Computed values

Calculations on the tetragonal HfO2(101) surface (11.9 Å slab) with HSE06@PBE yield an ionization potential of 7.99 eV.
With r2SCAN+rVV10, we obtain for a two-dimensional crystal of monoclinic Sn2S3Se (space group Cm) (2 ML) (remark: doubtful) a CBM depth below vacuum of 5.13 eV.
With WC, we obtain for orthorhombic MoW2Al (space group Imm2) a density of states within about 0.4 eV of the Fermi energy of 0.636 states/eV per atom.
With PBEsol, we obtain for the (10-10) surface of NiAs-type CrSb (space group P63/mmc) (3.5 Å film) a density of states within about 0.2 eV of the Fermi energy of 1.094 states/eV per atom, a spin polarization near the Fermi level of 5.14 % and a largest single-site spin moment (m_max) of 3.450 μ_B.
Calculations on hcp Mg (space group P63/mmc) with PBEsol yield a density of states within about 0.4 eV of the Fermi energy of 0.370 states/eV per atom.
Calculations on As_P (q = 0) in monoclinic In4AlGaP4As2 (space group P2) (24 atoms per supercell) with HSE06@PBE yield a theoretical width of the largest electronic gap close to E_F of 1.397 eV and a theoretical HOMO-LUMO gap of 1.397 eV.
With PBE, we obtain for the tetragonal YPd2Sb2(100) surface (space group P4/nmm) (8.9 Å slab) a density of states within about 0.2 eV of the Fermi energy of 0.393 states/eV per atom.
With PBE+D3(BJ), we obtain for a two-dimensional crystal of monoclinic PdNb2S3Se3 (space group Cm) (2 ML) a mean NN distance of 2.460 Å, a thickness t measured between outermost atomic centres of 9.736 Å and an average layer-to-layer distance of 5.936 Å.
Calculations on B substituting for N in rock-salt InN (space group Fm-3m) (1 in 16) with r2SCAN (remark: doubtful: the average over energy may be far from the value at the Fermi level itself, and can even change the other way) yield a density of states within about 0.4 eV of the Fermi energy of 0.229 states/eV per atom.
In the lab, Al2Cu (θ, tetragonal, I4/mcm) shows a density of 4.34 g/cm³. Calculations on Al2Cu (space group C2/m) with PBE yield a lattice parameter along the a axis of 13.89 Å, a cell parameter along the b axis of 2.807 Å, a unit-cell edge length c of 4.741 Å, a mass per unit volume of 4.439 g/cm^3, a mean NN distance of 2.629 Å and a cell angle beta (conventional cell) of 107.9 degrees.
With PBEsol, we obtain for Cu_Te (q = 0) in tetragonal CuBiOTe (space group P4/nmm) (32 atoms per supercell) an average outward breathing displacement of the defect's nearest neighbours of -0.209 Å and a greatest distance moved by any host atom of 0.210 Å.
With PBE, we obtain for v_Hf (q = 0) in B1 HfN (Hf-rich limit, 32-atom supercell) (remark: doubtful) an E_f of 1.84 eV.
Experimentally, Ga0.5In0.5Sb (alloy, F-43m) has a band gap of 0.34 eV. With HSE03, we obtain for trigonal InGaSb2 (space group P3m1) a theoretical VBM–CBM gap of 0.00 eV.
Experiment gives YIn (Pm-3m) a volume of 27.65 Å³/atom (diffraction). With PBEsol, we obtain for CsCl-type YIn an average volume per atom of 25.4 Å³ per atom.
With PBEsol, we obtain for Y_Zr in orthorhombic ZrO2 (space group Ccce) (1-in-8 doping, with +2% equibiaxial strain parallel to (110)) a substitution energy of 2.08 eV.
Calculations on the rhombohedral InAl4Sb5(11-20) surface (space group R3m) (8.8 Å slab) with LDA yield a theoretical VBM–CBM gap of 0.72 eV.
Experiment gives SnO (P4/nmm) a formation enthalpy of -286 kJ/mol (tetragonal). Calculations on alpha-SnO (space group P4/nmm) with PBE+D3(BJ) yield a ΔE_f of -1.31 eV atom⁻¹.
With LDA, we obtain for tetragonal MnFe4B2Si (space group I4/mcm) (remark: doubtful: it includes the strain energy of another functional's geometry) a ΔE_f of -0.44 eV atom⁻¹.
Calculations on a neutral In-on-Ga antisite in ScIn2GaO6 (space group R3) (40-atom cell, from the pure elements) with PBEsol yield an E_f of 0.74 eV.
Calculations on a sheet of MoSSe (space group P3m1) (1 layer) with PBE+D3(BJ) (remark: doubtful) yield an ionization potential of 5.24 eV.
Calculations on Ag_Au in tetragonal SrAuSi3 (space group I4mm) (site fraction 1/5) with r2SCAN yield a density of states within about 0.4 eV of the Fermi energy of 0.244 states/eV per atom.
With rev-vdW-DF2, we obtain for the orthorhombic NbTi(100) surface (space group Cmmm) (6.4 Å slab) a density of states within about 0.2 eV of the Fermi energy of 1.398 states/eV per atom.
Calculations on the orthorhombic InGaP2(100) surface (space group Pmn21) (6.0 Å slab) with HSE06@PBE yield an ionization potential of 5.72 eV.
With PBEsol, we obtain for monoclinic SiGe2N4 (space group P21/m) (remark: doubtful) a ΔE_f of -0.48 eV atom⁻¹.
Calculations on the trigonal HgCdSTe(11-20) surface (space group P3m1) (8.7 Å slab) with PBE yield a CBM depth below vacuum of 4.35 eV.
Calculations on trigonal Zn2SSe (space group P3m1) with PBEsol yield a ΔE_f of -0.72 eV atom⁻¹.
With PBEsol, we obtain for the (10-10) surface of Pd2Si (space group P-62m) (5.6 Å film) a mean NN distance of 2.390 Å, a z_max − z_min of the slab's atomic positions of 4.146 Å and a shortest nearest-neighbor distance of 2.378 Å.
Experiment gives CsPbCl3 (Pm-3m) a volume of 35.22 Å³/atom (diffraction). Calculations on cubic CsPbCl3 (space group Pm-3m) with MACE-MPA-0+D3(BJ) (machine-learned potential) yield an average volume per atom of 36.8 Å³ per atom.
Experiment gives bulk AgCuS (room-temperature orthorhombic (beta), Cmc21) a band gap of 0.9 eV (optical diffuse reflectance). With vdW-DF-cx, we obtain for the orthorhombic AgCuS(010) surface (space group Cmcm) (6.7 Å slab) a theoretical VBM–CBM gap of 0.70 eV.
With r2SCAN, we obtain for the (100) surface of MgCdHg3S5 (space group Imm2) (6.2 Å film) a surface formation energy of 0.40 J/m².
Calculations on orthorhombic Ge2SSe (space group Pmc21) with PBE+rVV10L (remark: doubtful) yield a m_e* of 0.33 m0.
With SevenNet-0 (machine-learned potential), we obtain for v_In (q = 0) in rhombohedral ScInAl2O6 (space group R3) (40-site supercell, all Δμ = 0 relative to the elemental phases) an E_f of 7.15 eV.